* monoclinic Al1 Na3 Ni2 O6 in C2/m, #12: r2SCAN+U formation energy -1.85 eV/atom
* tetragonal Gd1 Ir1 Ni1 Si2 in I-4m2, #119: r²SCAN shear modulus 87 GPa, Young's modulus 220 GPa
* monoclinic Hf5 O13 Sc2 in C2/m, #12: GGA-PBE net magnetic moment 0.00 μB/atom
* trigonal Ca3 O8 Si2 Sr1 in P-3m1, #164: r²SCAN formation energy -3.25 eV/atom
* KZn4P3 in R-3m: r²SCAN bulk modulus 56 GPa
* cubic Ba4 Na1 O12 Sb3 in Im-3m, #229: HSE volume 14.2 Å³/atom; vs experiment: volume = 14.18 Å³/atom (298 K, diffraction)
* NaPdF3 in Pnma: HSE formation energy -1.99 eV/atom
* monoclinic Ag1 Ho1 Se2 in P2/m, #10: HSE (remark: 4f levels left out) calculated band gap 2.38 eV
* KGaF4 in I-42m: r2SCAN+rVV10 net magnetic moment 0.00 μB/atom
* orthorhombic Au1 Cs1 O1 in Cmcm, #63: r2SCAN+rVV10 net magnetic moment 0.00 μB/atom
* Sr2FeSbO6 in P21/c: r2SCAN+U largest atomic moment 3.89 μB, magnetisation 0.00 T, lead of parallel spins over the best other order -216 meV per magnetic atom
* trigonal potassium chromate(VI) in P-3m1, #164: HSE calculated least direct gap 4.59 eV
* tetragonal Al1 Na1 P2 in I-4m2, #119: r2SCANh net magnetic moment 0.00 μB/atom
* orthorhombic silver tetrathiophosphate in Pmn2<sub>1</sub>, #31: r2SCAN+rVV10 net magnetic moment 0.00 μB/atom
* orthorhombic K2 Mg1 Pb1 in Cmcm, #63: r²SCAN density 3.22 g/cm³, cohesive energy 1.80 eV/atom
* monoclinic Ba1 Br2 P2 Sr3 in Cm, #8: HSE calculated band gap 2.19 eV
* cubic K1 Mo1 O6 Sr1 W1 in F-43m, #216: r2SCAN+U calculated band gap 0.98 eV
* orthorhombic As2 Cs3 In1 in Ibam, #72: r2SCAN+rVV10 net magnetic moment 0.00 μB/atom
* Cr2Os in Fd-3m: GGA-PBE bulk modulus 301 GPa
* tetragonal titanium nitride fluoride in P4/nmm, #129: HSE calculated least direct gap 2.31 eV, density 3.64 g/cm³
* cubic Ag1 Pd3 Sn8 in Pm-3m, #221: r²SCAN net magnetic moment 0.00 μB/atom
* monoclinic Br4 Cs2 F2 Ta1 in C2/m, #12: r2SCAN+rVV10 net magnetic moment 0.00 μB/atom
* orthorhombic Pd1 Sb1 Zr1 in Pnma, #62: GGA-PBE formation energy -0.74 eV/atom
* orthorhombic zinc(II) hydroxide in Cmc2<sub>1</sub>, #36: r2SCAN+rVV10 density 4.08 g/cm³, energy above competing phases 29 meV/atom, cohesive energy 3.69 eV/atom; vs experiment: Zn(OH)2 (ε, P212121): density = 3.05 g/cm³
* orthorhombic Ca1 Eu2 Pb1 Se4 in Pmmm, #47: r²SCAN shear modulus 30.7 GPa, Young's modulus 76 GPa
* monoclinic Mn2 Na1 O4 in C2/m, #12: r2SCAN+U largest atomic moment 3.98 μB, magnetisation 0.00 T, lead of parallel spins over the best other order -13 meV per magnetic atom
* Cs2CuVSe4 in Fddd: GGA-PBE formation energy -0.94 eV/atom
* orthorhombic Li1 O4 Rh1 Ti1 in Pmc2<sub>1</sub>, #26: LDA formation energy -2.32 eV/atom
* FeCoP in Pnma: r2SCAN with spin-orbit coupling in second variation orbital moment of the most magnetic atom in r2SCAN 0.036 μB
* orthorhombic Cu1 Mg1 S3 Y1 in Cmcm, #63: r2SCAN+rVV10 density 4.23 g/cm³, energy above competing phases 54 meV/atom, cohesive energy 4.85 eV/atom
* cubic Al2 Hg1 S4 in Fd-3m, #227: r²SCAN net magnetic moment 0.00 μB/atom
* monoclinic Ir1 Mn1 O6 Y2 in P2<sub>1</sub>/c, #14: r²SCAN volume 11.4 Å³/atom